DFT results

compound, symmetry, functional, remark, result, measured
hexagonal YSi2, -, LAK, -, lattice constant a 4.046 Å; lattice constant c 4.061 Å, "a = 3.85, c = 4.14 Å (diffraction)"
CrAg2O4, Pnma, r2SCAN+D3, D3 may have made this false, theoretical least direct gap 1.55 eV, -
GaSb, -, B3LYP, -, theoretical band gap 0.4 eV, "band gap = 0.72 eV (zinc blende, 300 K, optical absorption)"
Eu, Im-3m, r2SCAN meta-GGA, -, cohesive energy 2.18 eV per atom, "Eu (bcc, Im-3m): cohesive energy = 43 kcal/mol (atomization enthalpy at 298 K)"
Cr2Ba3O8, R-3m, DFT (PBE), -, net magnetic moment 0.2 μB per atom, -
bcc Ta, -, BEEF-vdW, -, net magnetic moment 0.0 μB per atom, -
orthorhombic Cs2SO4, -, HSE06+D3, -, formation energy -2.1 eV per atom, "formation enthalpy = -1419 kJ/mol (orthorhombic H1_6, 298 K)"
monoclinic HfO2, -, vdW-DF3-opt2, -, volume 12 Å³ per atom, volume = 11.53 Å³/atom (diffraction)
orthorhombic SiP, Cmc21, r2SCAN meta-GGA, -, lattice constant a 3.524 Å; lattice constant b 20.533 Å; lattice constant c 14.488 Å, "a = 3.526, b = 20.563, c = 13.666 Å (single crystal, 293 K, single-crystal X-ray diffraction, on the paper's own axes)"
chalcopyrite FeAgSe2, -, BLYP, -, lattice constant a 6.037 Å; lattice constant c 11.327 Å, -
Al20Ti2La, Fd-3m, vdW-DF-cx, -, lattice constant a 14.692 Å, "a = 14.771 Å (298 K, diffraction)"
Ti2Yb2O7, Fd-3m, r2SCAN meta-GGA, -, lattice constant a 10.021 Å, "a = 10.03 Å (cubic pyrochlore, 300 K, powder X-ray diffraction)"
BaV2O8Se, Pnma, HSE06+D3, -, formation energy -2.2 eV per atom, -
hexagonal La2O2S, P-3m1, HSE06 hybrid DFT, -, lattice constant c 6.926 Å, c = 6.941 Å (hexagonal)
BaTm2CuO5, Pnma, revPBE, -, electronic permittivity 6.20, -
triclinic MoZnO4, -, PBE+U, -, theoretical least direct gap 3.64 eV, "optical gap = 3.96 eV (roughly, as the cut-off of a 2 mm thickness, at an unstated temperature, by optical transmission, on a single crystal)"